Calculated properties

Task: estimate the r2SCAN-L result for CaLaPdAg [F-43m].
Answer: calculated band gap E_g 0.00 eV

Task: estimate the HSE06 result for CrAs2 [Pnnm] (remark: not the ground state; doubtful: the cell isn't fully relaxed).
Answer: cell volume per atom 17.2 Å3/atom

Task: estimate the LDA result for trigonal BaSi2 [P-3m1, No. 164].
Answer: cell volume per atom 24.0 Å3/atom
As measured, it has a volume of 25.20 Å³/atom (diffraction).

Q: What does PET-OMAD-S (machine-learned potential) give for PdSe2 [Pa-3, No. 205] (+0.75% biaxial strain in the (001) plane)?
A: The total energy per atom referenced to zero strain is 0.524 meV per atom and the average in-plane stress (tensile positive) is 0.612 GPa.

Q: What does AM05 give for LiYTe2 [P3m1] (remark: doubtful: it includes the strain energy of another functional's geometry)?
A: The E_f is -1.27 eV/atom.

Task: estimate the rVV10 result for ZrWSe2Te2 [P-6m2, No. 187].
Answer: lowest optical phonon frequency at Γ (imaginary shown as negative) 18.36 cm⁻¹

Q: What does PBEsol give for Zn2SnSeS3 [Cm]?
A: The calculated E_g (direct) is 1.315 eV.

Task: estimate the CHGNet 0.3.0 (machine-learned potential) result for La2FeZnO6 [R-3, No. 148] (at 20 GPa).
Answer: cell volume per atom 11.0 Å3/atom